First-principles data

compound, space group, system, method, remark, result, experiment
GaAlNP, "P3m1, no. 156", "-3% (10-10) biaxial strain, out-of-plane dimension fixed", DFT-LDA, -, energy relative to the unstrained structure 25.44 meV atom⁻¹; mean biaxial stress (tension positive) -9.545 GPa, -
Ta3Nb3Zn4, "Amm2, no. 38", -, MACE-MPA-0 (machine-learned potential), -, cell volume per atom 16.7 Å3/atom, -
K2S3, "Cmc21, no. 36", -, DFT (PBEsol), -, wavenumber of the lowest-lying optical phonon at the Brillouin zone centre (negative if imaginary) 62.50 1/cm; mean electronic dielectric constant ε∞ 4.386; directionally averaged long-wavelength refractive index 2.094, -
Nb3Mo3CoAg, "R3, no. 146", "(0001) biaxial strain, ε = +0.75%", DFT (PBE), -, lattice constant a 7.203 angstrom; unit-cell edge length c 8.709 angstrom; D_calc 9.337 g/cc; ⟨dNN⟩ 2.552 angstrom; minimum first-shell coordination distance d_min of Ag 2.840 angstrom; maximum first-shell bond length around silver 2.869 angstrom, -
SnPtS4, -, "sheet, +3% uniaxial strain along the shortest lattice vector", HSE06 hybrid DFT, -, computed direct band gap 2.587 eV, -
InPbSi, "P63/mmc, no. 194", at p = 1.5 GPa, DFT-LDA, -, computed band gap 0.00 eV, -
K2MgH4, "I4/mmm, no. 139", "(001) biaxial strain, ε = +1.2%", PBE+D3(BJ), -, computed band gap 3.47 eV, -
SiGe7, "P-43m, no. 215", "(110) biaxial strain, ε = -1%", DFT (PBEsol), without LO-TO splitting, highest phonon wavenumber at q = 0 (without LO–TO splitting) 391 1/cm, -
TaGe2Sb, "P3m1, no. 156", -, PET-OMAD-S (machine-learned potential), doubtful: it includes the strain energy of another functional's geometry, formation energy 0.35 eV atom⁻¹, -
tetragonal LiH2N, -, sheared by +1.5% between the [001] and [110] axes, DFT-LDA, -, electron effective mass m* 0.54 m₀, -
Al2SnO5, P-1, "+1.6% biaxial strain in the (001) plane, other dimensions held", DFT (PBE), -, energy relative to the unstrained structure 4.790 meV atom⁻¹; mean biaxial stress (tension positive) 4.497 GPa, -
TaW2N3, "C2/m, no. 12", at p = 7.5 GPa, DFT (PBE), -, DOS near EF (about ±0.4 eV) 0.514 states/eV per atom, -
simple cubic Sb, -, -, r2SCAN meta-GGA, -, cell volume per atom 29.5 Å3/atom, volume = 31.55 Å³/atom (diffraction)
Cd3Br4Cl2, P-1, "-3.6% biaxial strain in the (100) plane, other dimensions held", r2SCAN meta-GGA, -, electron effective mass m* 0.29 m₀, -
MgIr6Ga6, P6/mmm, at 4 GPa, DFT-LDA, -, DOS near EF (about ±0.4 eV) 0.611 states/eV per atom, -
Ag3CuAu2Sn2, "Pm, no. 6", -, PET-OMat-S (machine-learned potential), -, formation energy -0.04 eV atom⁻¹, -